Na3OCl in Pm-3m, +1% biaxial strain in the (001) plane | optB86b-vdW | computed band gap 2.09 eV
AgAuIn in No. 216 | PBEsol | volume 21.5 Å³ per atom
Li in No. 229, started as bcc | PBE | density of states within about 0.4 eV of the Fermi level 0.481 states/eV per atom
cubic perovskite CdCsF3 | PBEsol | computed band gap 3.15 eV
monoclinic ZrO2 in P21/c, at 3 GPa | PBEsol | bulk modulus 170 GPa; vs experiment: ZrO2 (P21/c) at ambient pressure: bulk modulus 187 GPa (single crystal, average of single-crystal elastic constants from Brillouin scattering)
ordered CdSe0.5S0.5 in No. 115 | Stillinger-Weber (force field) | energy of mixing from CdS and CdSe in the F-43m structure 5.056 meV/atom
CuAu-ordered GaP0.5As0.5 in No. 115, +0.75% biaxial strain in the (001) plane | GFN1-xTB (tight binding) | energy relative to the unstrained cell 0.710 meV/atom | mean in-plane stress, positive in tension 0.664 GPa
layered alpha-AlLiO2, -0.8% biaxial strain in the (11-20) plane | PBEsol (remark: doubtful) | hole mass (harmonic mean over directions) 1.645 m_e